Computed values

Ruddlesden-Popper O₄Sr₂Zr, -4.5% (001) biaxial strain, out-of-plane dimension fixed | BLYP | calculated band gap 3.52 eV
4H-BaMn₂O₆Sr | GGA-PBEsol (remark: not the ground state) | volume 12.1 Å³ per atom
antifluorite Li₂O, (111) biaxial strain, ε = -0.8% | GGA-PBEsol (remark: without LO-TO splitting) | top optical phonon 546 cm⁻¹ [lab value: unstrained Li2O (antifluorite, Fm-3m): highest zone-centre phonon = 520 cm⁻¹ (powder, Raman spectroscopy)]
Cd₄SeTe₃ in P3m1, no. 156, (0001) biaxial strain, ε = +2% | r2SCAN meta-GGA | volume 34.4 Å³ per atom
zinc-blende AlP in F-43m, -2% biaxial strain in the (110) plane | GFN1-xTB (tight binding) | energy relative to the unstrained cell 7.817 meV/atom | mean in-plane stress, positive in tension -2.971 GPa
SSeZn₂ in P-4m2, no. 115 | MACE-MPA-0 (machine-learned potential) | volume 21.9 Å³ per atom
Br₆Cs₂Se in Fm-3m, no. 225 | r2SCAN meta-GGA | volume 35.7 Å³ per atom
cubic BaO₃Ti in Pm-3m, no. 221, +1.5% (001) biaxial strain, out-of-plane dimension fixed | optB86b-vdW | calculated smallest direct gap 1.802 eV [lab value: unstrained BaO3Ti (Pm-3m): band gap = 3.41 eV (thermal gap from high-temperature equilibrium conductivity (above 600 C), conductivity minimum vs PO2)]